Computed values

At the PET-MAD-S 1.6 (machine-learned potential) level, monoclinic Cd3Hg3Se2Te4 [Cm, No. 8] shows a mean atomic volume of 33.3 Å^3/atom.
At the PBEsol+D3 level, PH2F3 [Cmcm] shows a mean atomic volume of 10.3 Å^3/atom.
According to hybrid DFT (HSE06), rhombohedral barium gold antimonide (Ba2AuSb) [R-3m, No. 166] has a mean atomic volume of 35.4 Å^3/atom.
At the DFT-PBEsol level, trigonal ordered Mg0.75Zn0.25O [P3m1, No. 156] (-1% uniaxial strain along [0001]) shows a mean atomic volume of 11.8 Å^3/atom.
According to SG4, tetragonal CuPd2In3 intermetallic [P4/mmm, No. 123] has a mean atomic volume of 16.9 Å^3/atom.
According to DFT (r2SCAN), orthorhombic BaCu2GeSe4 [I222, No. 23] (+1.5% biaxial strain in the (001) plane) has a mean atomic volume of 26.6 Å^3/atom.
According to SG4, rhombohedral zirconium carbide (Zr3C) [R-3c, No. 167] has a mean atomic volume of 18.5 Å^3/atom.
At the hybrid DFT (HSE06) level, SrInAgSe3 [Cmcm] shows a mean atomic volume of 25.0 Å^3/atom.
At the PET-OMAD-S (machine-learned potential) level, orthorhombic ordered In0.2Al0.8Sb0.2As0.8 [Imm2, No. 44] (at 6 GPa) shows a mean atomic volume of 22.9 Å^3/atom.
At the DFT (LDA) level, hexagonal lithium tantalum telluride (LiTaTe2) [P63/mmc, No. 194] shows a mean atomic volume of 21.7 Å^3/atom.
According to SevenNet-0 (machine-learned potential), Pb3Sn3Se2Te4 [C2/m] (+1.5% biaxial strain in the (010) plane) has a mean atomic volume of 33.0 Å^3/atom.
According to SevenNet-0 (machine-learned potential), Ti4ZnInN2 [P-6m2] has a mean atomic volume of 13.8 Å^3/atom.
According to DFT-PBEsol, orthorhombic Sr3CaSO3 [Amm2, No. 38] has a mean atomic volume of 18.3 Å^3/atom.
According to rev-vdW-DF2, rhombohedral hafnium oxide (Hf3O) [R-3c, No. 167] has a mean atomic volume of 17.1 Å^3/atom.
Experimentally, SnO2 (P42/mnm) has a volume of 11.91 Å³/atom (diffraction). At the DFT-PBEsol level, monoclinic tin oxide (SnO2) [P21, No. 4] shows a mean atomic volume of 22.0 Å^3/atom.
At the GFN1-xTB (tight binding) level, trigonal GaAl2P2As [P3m1, No. 156] (-1% uniaxial strain along [11-20]) shows a mean atomic volume of 21.8 Å^3/atom.
According to MACE-MPA-0 (machine-learned potential), orthorhombic calcium magnesium sulfide (Ca2MgS3) [Immm, No. 71] has a mean atomic volume of 21.5 Å^3/atom.
In the lab, SnS (Pnma) shows a volume of 24.54 Å³/atom (diffraction). According to DFT-PBEsol, α-SnS [Pnma] (remark: doubtful: it relaxed to a cell whose proportions differ from the given one's by over 8%) has a mean atomic volume of 23.3 Å^3/atom.
At the revTPSS level, trigonal niobium carbide (Nb2C) [P-3m1, No. 164] shows a mean atomic volume of 14.1 Å^3/atom.
At the rigid-ion Morse (force field) level, orthorhombic barium strontium oxide (Ba2SrO3) [Cmcm, No. 63] (at 4.5 GPa) shows a mean atomic volume of 18.4 Å^3/atom.
At the DFT (r2SCAN) level, trigonal SrCoO6Br [P312, No. 149] (+0.5% uniaxial strain along [0001]) shows a mean atomic volume of 12.5 Å^3/atom.
At the DFT-PBEsol level, orthorhombic Ga2Al2N3As [Cmm2, No. 35] shows a mean atomic volume of 13.4 Å^3/atom.
According to DFT-PBEsol, tetragonal lanthanum palladium zinc germanide (LaPdZnGe2) [I-4m2, No. 119] (-1% biaxial strain in the (110) plane) has a mean atomic volume of 18.6 Å^3/atom.
In experiments on unstrained VPt3 (I4/mmm), the volume is 14.58 Å³/atom (diffraction). At the MACE-MPA-0 (machine-learned potential) level, TiAl3-type VPt3 (+2% biaxial strain in the (100) plane) shows a mean atomic volume of 15.2 Å^3/atom.